Calculated properties

r²SCAN predicts that ThOF (P4/nmm, #129) has a ΔE_f of -3.73 eV atom⁻¹. r²SCAN predicts that Ti₃S₂Br₄ (Cm, #8) has a ΔE_f of -1.45 eV atom⁻¹. r2SCAN+rVV10 predicts that Mg2PI (R-3m) has a ΔE_f of -0.90 eV atom⁻¹. r2SCAN+U gives the thallium iron molybdenum fluoride TlFeMoF₆ (I4̄m2, #119) a ΔE_f of -2.52 eV atom⁻¹. PBEsol predicts that defect chalcopyrite CdAl₂Te₄ has a ΔE_f of -0.41 eV atom⁻¹. r2SCAN+U gives the cobalt palladium fluoride Co₃PdF₁₂ (P1̄, #2) a ΔE_f of -1.98 eV atom⁻¹. r²SCAN gives CoCr5S8 (P2/m) a ΔE_f of -0.95 eV atom⁻¹. rev-vdW-DF2 predicts that the Dy-Ru-Ga compound Dy₂RuGa₆ (Fm3̄m, #225) has a ΔE_f of -0.55 eV atom⁻¹. PBE predicts that indium orthovanadate (I4̄, #82) has a ΔE_f of -1.97 eV atom⁻¹. r²SCAN gives the Gd-Mg-Cu-Cd compound GdMg₄Cu₂Cd (Immm, #71) a ΔE_f of -0.12 eV atom⁻¹. PBE gives the Li-Sr-Ag compound Li₃Sr₅Ag (I4mm, #107) a ΔE_f of -0.04 eV atom⁻¹. As measured, PON (alloy, I-42d) has a formation enthalpy of -371.7 kJ/mol (298 K, high-temperature solution calorimetry in sodium molybdate melt). r²SCAN predicts that phosphoryl nitride (Cc, #9) has a ΔE_f of -1.26 eV atom⁻¹.